DFT results

r²SCAN+rVV10 run on BaAu₂S₂O₈ [Ccce, #68] finished: ΔHf = -1.50 eV per atom
r2SCAN meta-GGA run on B20 rhenium monosilicide finished: net magnetization = 0.00 μB/atom
GGA-PBEsol run on RuTa₄P [P4/mcc, #124] finished: ΔHf = -0.38 eV per atom
GGA-PBEsol run on YAuZn [Pnma] finished: ΔHf = -0.71 eV per atom
G0W0@r²SCAN (with r²SCAN's spin-orbit coupling added) run on calcium hafnate [R3c, #161] finished: calculated spin-orbit-corrected G0W0 minimum direct gap = 7.06 eV, smallest vertical gap minus band gap by single-shot GW including spin-orbit effects = 0.04 eV
HSE06 hybrid DFT run on CuTaO3 [R-3c] finished: calculated minimum direct band gap = 2.14 eV [experiment: band gap 2.23 eV (powder, diffuse reflectance)]
Boltzmann equation in PET-MAD, on a structure that the potential relaxed and DFT didn't run on CsNi2CoO6 [P-31m], temperature: 300 finished: average κL at 300 K (MLIP, BTE) = 37.46 W m-1 K-1, highest principal lattice thermal conductivity at 300 K from the Peierls–Boltzmann equation with a machine-learned force field = 55.30 W m-1 K-1, lowest directional lattice thermal conductivity at 300 K from the Boltzmann transport equation with a machine-learning interatomic potential = 1.79 W m-1 K-1, highest-to-lowest directional ratio of lattice thermal conductivity κl at 300 K obtained by solving the BTE with a machine learning potential (MLP) = 30.95, average isotopically pure lattice thermal conductivity at 300 K (BTE, machine-learning potential) = 40.90 W m-1 K-1, average phonon linewidth-to-frequency ratio at 300 K from the Boltzmann transport equation with a machine-learned interatomic potential = 0.8 %
r²SCAN+rVV10 run on Al4CrO5(OH)5 [Pnma] (remark: the magnetic order is undecided) finished: net magnetization = 0.00 μB/atom
HSE06 hybrid DFT run on SnGaSrH [P3m1, #156] finished: calculated minimum direct band gap = 1.17 eV, mass density = 5.20 g/cm^3, E_hull (compound itself excluded from the hull) = -14 meV/atom
r2SCAN meta-GGA run on TaScLi₄O₆ [Immm, #71] finished: atomic volume = 10.1 A^3/atom
r²SCAN+rVV10 run on Be₂NaKF₆ [P1, #1] finished: lowest optical phonon frequency ω_opt(Γ) = 50 cm-1, highest Γ-point phonon frequency including LO–TO splitting = 1027 cm-1
r2SCAN meta-GGA run on lanthanum monogermanide [Cmcm, #63] finished: atomic volume = 27.0 A^3/atom
r²SCAN, at 300 K with vibrations run on potassium lanthanum fluoride [P4/mmm, #123] finished: equilibrium volume at 300 K (r2SCAN + phonons) = 17.50 A^3/atom
r²SCAN+rVV10 with independent particles and HSE06's gap run on Zn₄SbBr₅ [Pmm2, #25] finished: ion-clamped dielectric constant within the independent-particle approximation (IPA) = 4.60, theoretical maximum solar cell efficiency for a film 500 nm thick = 10.9 %, linear absorption coefficient at a wavelength of 589 nm = 0.33 per μm
r²SCAN, for the best-conducting or the mean polarisation run on GaPd [Pm3̄m, #221] finished: energy ħω_pl of the lowest plasma resonance (highest-conductivity or mean polarisation) = 13.32 eV
r2SCAN meta-GGA run on Rh₄CaSr [F4̄3m, #216] finished: net magnetization = 0.00 μB/atom
r2SCAN meta-GGA run on PtPdP₄ [P2₁/c, #14] finished: εs = 25.1
anisotropic Eliashberg theory in PBEsol run on Heusler ScPd2Al [Fm-3m] finished: Tc obtained by solving the anisotropic Eliashberg equations = 1.1 K
r2SCAN meta-GGA run on Ir₂OsHf₂Mg [P4/mmm, #123] finished: mass density = 16.07 g/cm^3, cohesive energy per atom = 6.97 eV per atom, total DOS at the Fermi energy = 0.161 per eV per atom
r2SCAN meta-GGA run on Zn₂Be₂CaP₃ [R3̄m, #166] finished: ΔHf = -0.45 eV per atom
r2SCAN meta-GGA run on BeRuCaH₆ [P3m1, #156] finished: atomic volume = 10.5 A^3/atom
r2SCAN meta-GGA run on Hf₂SiO₆ [P312, #149] finished: mass density = 8.24 g/cm^3, E_hull (compound itself excluded from the hull) = 233 meV/atom, cohesive energy per atom = 7.16 eV per atom
time-dependent r²SCAN run on AlB2-type niobium diboride [P6/mmm, #191] finished: energy of the dominant peak in the electron energy-loss spectrum from time-dependent DFT = 24.3 eV
r2SCAN meta-GGA run on Ca3AsN [Pnma] (remark: without LO-TO splitting) finished: highest Γ-point phonon frequency = 502 cm-1
phonons alone in r²SCAN, at 300 K run on Al₂Ga [R3̄m, #166] finished: r2SCAN electron mean free path at 300 K = 12.5 nm
vdW-DF-cx run on β-SnSe [Cmcm] finished: calculated band-gap energy = 0.11 eV [experiment: SnSe (phase not stated): band gap 0.9 eV (indirect, bulk)]
an independent-particle absorption spectrum (r²SCAN, shifted to HSE06's gap) run on VCs₂OF₅ [Cm, #8] finished: ion-clamped dielectric constant within the independent-particle approximation (IPA) = 2.71, νd = 38.0, calculated optical absorption edge minus bandgap = 0.07 eV
r²SCAN+rVV10 run on Ru₂ZrMg [Fm3̄m, #225] finished: E_hull (compound itself excluded from the hull) = 115 meV/atom, total DOS at the Fermi energy = 0.83 per eV per atom
r²SCAN+rVV10 run on defect chalcopyrite mercury indium selenide finished: mass density = 6.20 g/cm^3, E_hull (compound itself excluded from the hull) = -22 meV/atom, cohesive energy per atom = 2.98 eV per atom [experiment: density 6.3 g/cm³ (defect chalcopyrite)]
r²SCAN+rVV10 run on thallium lead trichloride [R3c, #161] finished: atomic volume = 31.0 A^3/atom
r²SCAN+rVV10 with independent particles and r²SCAN+rVV10's gap run on AuCsSe [Cmcm, #63], gap: own, wavelength: 589, thickness: 500 finished: ion-clamped dielectric constant within the independent-particle approximation (IPA) = 5.20
r²SCAN+rVV10 run on MgSbSe₂I [C2/m, #12] finished: ΔHf = -0.82 eV per atom